Compound & Space group & Case & Theory & Remark & Result & observed \\
\hline
arsenopyrite iron sulfarsenide(010) & - & 14.0 Å thick film & HSE06 hybrid DFT & doubtful: the step to a band edge, which was taken from another method's bands, may not hold here & E$_{vac}$ − E$_{CBM}$ 4.32 eV & - \\
molybdenum mononitride (MoN) & P6$_{3}$/mmc, No. 194 & - & DFT (PBE) & - & electronic density of states near the Fermi level (within about 0.2 eV) 0.393 states/eV per atom & - \\
As$_{3}$Ba$_{4}$ & I-43d, No. 220 & neutral Ba monovacancy, supercell of 28 atoms & DFT (PBEsol) & - & average outward displacement of the defect's nearest neighbors 0.001 Å; maximum host-atom displacement 0.520 Å & - \\
GePt$_{2}$ & I4/mmm, No. 139 & - & DFT (PBEsol) & - & electronic density of states near the Fermi level (within about 0.4 eV) 0.272 states/eV per atom & - \\
bcc tantalum metal & - & - & r2SCAN meta-GGA & - & mean atomic volume 18.1 A^3/atom & volume 18.06 Å³/atom (diffraction) \\
AlC$_{2}$TaTi$_{2}$ & P6$_{3}$mc, No. 186 & Nb replacing Ta, 25% Nb-doped & r2SCAN meta-GGA & - & electronic density of states near the Fermi level (within about 0.4 eV) 0.315 states/eV per atom & - \\
In2Hf2O7 & C2/m & - & DFT (PBE) & - & calculated energy band gap 2.69 eV & - \\
Cu$_{2}$O$_{3}$Sr & Pmmn, No. 59 & Y replacing Sr, 1/8 substitution & DFT (PBE) & - & a-axis lattice constant 3.998 Å; b lattice parameter 11.52 Å; c 3.523 Å; mean dopant–neighbour distance over the 8 closest atoms 2.455 Å; ΔV/V (per-atom volumes) -1.442 % & - \\